Calculated properties

α-Ag3VO4, at the r²SCAN equilibrium geometry / r2SCAN0 / theoretical band gap: 3.00 eV
Tl2TeBr6 (space group No. 128) / revPBE (remark: it relaxed far from the starting structure) / cell parameter a: 8.144 angstrom / length of lattice vector c: 11.493 angstrom; vs expt.: a = 7.468 Å (X-ray powder diffraction)
YAuGe (space group No. 186) / PBE0 / formation enthalpy: -0.92 eV per atom
monoclinic GeP (space group No. 12) / vdW-DF-cx / mean atomic volume: 20.0 Å^3/atom; vs expt.: volume 20.75 Å³/atom (90 K, diffraction)
YbCl2 (space group No. 61) / rev-vdW-DF2 / mean atomic volume: 24.4 Å^3/atom; vs expt.: volume 25.61 Å³/atom (diffraction)
LaOs2 (space group No. 194) / revTPSS / formation enthalpy: 0.03 eV per atom
Sr2CuO2Br2 (space group I4/mmm) / RPBE (remark: it relaxed far from the starting structure) / μ_spin(Cu): 0.00 μB
B2 TiCo / GGA-PBEsol / mean atomic volume: 12.7 Å^3/atom